As measured, Ti2N (P42/mnm) has a formation enthalpy of -397.4 kJ/mol (handbook value quoted as experimental). According to r2SCAN, δ′-Ti2N has a formation enthalpy of -1.44 eV/atom.

According to HSE06, CdCoP2O7 in C2 has a phonon mean free path at 50% cumulative lattice thermal conductivity at 300 K (BTE, HSE06) of 4.6 nm and a HSE06-BTE ratio of four-phonon to total scattering for heat-conducting modes at T = 300 K of 16.8 %.

According to r2SCAN, Na3BS3 in C2/c, no. 15 has a formation enthalpy of -1.14 eV/atom.

At the AMSET (on r2SCAN's bands) level, BiScO4 in P2/c shows a photodiode electron mobility μn of 119.7 cm2/V·s and a hole mobility in the photodiode of 6.9 cm2/V·s.

At the PBEsol, with HSE06's band energies level, SnGa2MgN4 in Pmn21, no. 31 (carriers: electrons) shows a μe (best axis, full e–ph matrix elements) of 1400 cm2/V·s, a μ(m*_DOS/m0)^(3/2) for electrons of 110 cm2/V·s, an electron momentum relaxation time of 150 fs, a thermopower magnitude at an electron density of 10¹⁸ cm⁻³ from the same model of 250 μV K⁻¹, an acoustic phonon contribution to electron resistivity (to the nearest 5%) of 25 % and an electron density-of-states effective mass (HSE06) of 0.20 m_e.

According to r2SCAN, Pd3Se4 in C2/m, no. 12 has a vF (rms) of 3.96 10⁵ m/s, a plasma frequency ωp along a of 2.68 eV, a b-axis plasma frequency of 2.48 eV and an unscreened plasma frequency along c of 2.68 eV.

According to r2SCAN, HgCaO2 in R-3m, no. 166 has a crystal density of 6.56 g/cc and an E_coh per atom of 3.98 eV/atom.

At the AMSET without the carriers' screening of phonons (r2SCAN's bands fitted to HSE06's, with spin-orbit coupling) level, SnGa4Sb2Se in I-42m, no. 121 shows a hole mobility at 300 K (AMSET) of 349 cm2/V·s, a maximum p-type power factor at 300 K from AMSET of 17.4 μW/(cm K²), a Seebeck coefficient calculated with AMSET at 300 K and a hole concentration of 10¹⁹ cm⁻³ of 228 μV K⁻¹, a p-type zT_max at 300 K for an assumed κ_lat of 0.35, a second-best-axis μp at 300 K computed with AMSET of 308 cm2/V·s and a polar optical phonon scattering rate of holes in the pure crystal at 300 K of 12.6 per ps.